Compound; Space group; measured; Functional; Result
AgGaAsCl; I2₁2₁2₁; -; DFT (PBE); calculated lowest direct band-gap energy E_dir 0.690 eV
KYS2; R-3m; a = 4.022 Å (X-ray diffraction); DFT (PBE); "a 4.051 Å; unit cell dimension c 22.09 Å; density 3.047 g/cm^3; average nearest-neighbor distance ⟨d_NN⟩ 2.880 Å; minimum distance from K to its nearest neighbors 3.210 Å; maximum distance from K to its first-shell neighbors 3.210 Å"